SrAl2TiO6 (R-3); DD-r²SCANH; calculated direct band gap 6.803 eV
ScIn2YN4 (Pm); DFT-PBEsol; cell volume per atom 16 A^3/atom
lanthanum orthotantalate (I4_1/a), (001) plane strained biaxially by +2.4%; DFT-PBEsol (remark: without LO-TO splitting); ω_max(Γ) 795 cm-1; vs measured: unstrained LaTaO4 (P21/c): highest zone-centre phonon 832 cm⁻¹ (polycrystal, 97.5% dense, infrared reflectivity fit)
VCu3S3Se (R3m); r²SCAN+SOC; cell volume per atom 20 A^3/atom
potassium niobium oxide (Amm2), (010) plane strained biaxially by -0.8%; PET-OMat-S+D3(BJ) (machine-learned potential); cell volume per atom 13 A^3/atom; vs measured: unstrained KNbO3 (Amm2): volume 12.94 Å³/atom (diffraction)
VZrSe2Te2 (P2/m), lattice parameters set to ZrHfSe2Te2 values; rVV10; net spin moment 0.2 μB/atom
Al5In2P3Sb4 (R3m); SevenNet-0 (machine-learned potential); Voigt–Reuss–Hill shear modulus 19.46 GPa; modulus of elasticity (Hill average) 51.95 GPa; C11 82.50 GPa; C12 38.58 GPa; C13 35.89 GPa; C33 86.14 GPa
Ru2HfGe (P4/mmm); PET-OMAD-S (machine-learned potential); cell volume per atom 15 A^3/atom
CdSnGeZnO4 (Pm), +4.5% shear strain between [010] and [001]; optB86b-vdW; E(ε) − E(0) 2.379 meV per atom; τ 1.155 GPa
ZnMg5Te6 (P-31m), ε_[0001] = +2%, uniaxial; r²SCAN+rVV10; calculated energy gap 0.3 eV
BaSrFe2O6 (Fm-3m); SCAN+rVV10; cell volume per atom 12 A^3/atom
zinc blende ZnO, ε_[001] = +3%, uniaxial; DFT-PBEsol; E(ε) − E(0) 1.769 meV per atom; uniaxial tensile stress (negative in compression) 1.833 GPa
Li2SrSiTe4 (I-42m), (001) plane strained biaxially by +1.6%; PBEsol+D3(BJ); E(ε) − E(0) 2.974 meV per atom; mean in-plane normal stress in the tension-positive convention 1.077 GPa
InSc3O6 (P-3m1); DFT-PBEsol; lowest zone-centre optic mode frequency (negative when imaginary) 80.08 cm-1; orientationally averaged electronic relative permittivity ε_r,∞ 4.679; average κ_L at 300 K 4.843 W/m·K; κ_L perpendicular to c at 300 K 5.012 W/m·K; lattice thermal conductivity κ_L along c at 300 K 4.504 W/m·K; isotopically pure lattice thermal conductivity κ_pure at 300 K, averaged over x, y and z 4.845 W/m·K
GaCu2Zn4 (I4/mmm), lattice parameters set to Au4Cu2Ga values; HSEsol; calculated energy gap 0.0 eV
Ru4Nb5Hf3 (I4/mmm), ε_[001] = +1%, uniaxial; DFT-PBEsol; lowest zone-centre optic mode frequency (negative when imaginary) 78.71 cm-1